Calculated properties

1. YSbTeSe in R3m: DFT-PBEsol volume per atom 28.3 Å^3/atom
2. HfTi3C3N in R3m: DFT-PBEsol volume per atom 10.3 Å^3/atom
3. B2 ZnAu: DFT (r2SCAN) volume per atom 15.6 Å^3/atom [lab value: volume = 15.48 Å³/atom (diffraction)]
4. ordered Ta$_{0.5}$Nb$_{0.5}$P in P1: PET-MAD-S 1.6+D3(BJ) (machine-learned potential) volume per atom 15.6 Å^3/atom
5. BAs in P6$_{3}$/mmc: PET-OMat-S (machine-learned potential) volume per atom 12.7 Å^3/atom [lab value: BAs (F-43m): volume = 13.63 Å³/atom (diffraction)]
6. Mn$_{2}$FePtNi$_{4}$ in Pmm2: PET-OMat-S (machine-learned potential) volume per atom 12.0 Å^3/atom
7. ordered SnSi$_{1.5}$Ge$_{0.5}$C$_{2}$ in R3m, -0.5% isotropic strain within the (0001) plane: DFT-PBEsol volume per atom 14.3 Å^3/atom
8. CoPt$_{2}$NiSi$_{2}$ in R3m, at p = 10 GPa: DFT (r2SCAN) volume per atom 13.1 Å^3/atom